Crystal  Space group  Case  Theory  Volume [Å³/atom]  expt.
A-type gadolinium(III) oxide  -  -  DFT (PBEsol)  13.9  Gd2O3 (Ia-3): volume 15.70 Å³/atom (diffraction)
AgPN₂  I-42d, no. 122  -  DFT (PBEsol)  10.9  -
ordered Sr₀.₅Ca₀.₅F₂  P4/nmm, no. 129  SL with (m, n) = (2, 2)  DFT (r2SCAN)  14.8  -
ZrSeTe  P-3m1, no. 164  -  r2SCAN+D3(BJ)  28.3  -
TaMoC₂  P-6m2, no. 187  SL with (m, n) = (3, 3)  MACE-MPA-0 (machine-learned potential)  10.9  -
CdTiGa2  P4/mmm  -  DFT (LDA)  15.9  -
Sc₃InSe₃S₃  R3, no. 146  SL with (m, n) = (1, 1)  DFT (PBEsol)  22.5  -
Sc₂AuTl  P4/mmm, no. 123  -  r2SCAN+SOC  21.0  -
Sc2HfTl  P4/mmm  -  DFT (PBEsol)  22.3  -
Mg2Cd2SSe3  Cm  -  DFT (r2SCAN)  26.6  -
ordered Pd₃Se₀.₅S₀.₅  Amm2, no. 38  SL with (m, n) = (1, 1)  DFT (r2SCAN)  16.3  -
MnFe  Cmcm, no. 63  -  DFT (PBEsol)  10.1  -
Al2Se3  Imm2  -  DFT (PBEsol)  24.6  Al2Se3 (Cc): volume 24.63 Å³/atom (diffraction)
CrMoAs₄  P-6m2, no. 187  SL with (m, n) = (1, 1)  DFT (LDA)  17.4  -
manganese disulfide (MnS₂)  P-3m1, no. 164  -  r2SCAN+rVV10  18.3  MnS2 (Pa-3): volume 18.76 Å³/atom (diffraction)
Nb₂AgRuIr₂Cu₂  Pmmm, no. 47  SL with (m, n) = (2, 2)  DFT (PBEsol)  14.4  -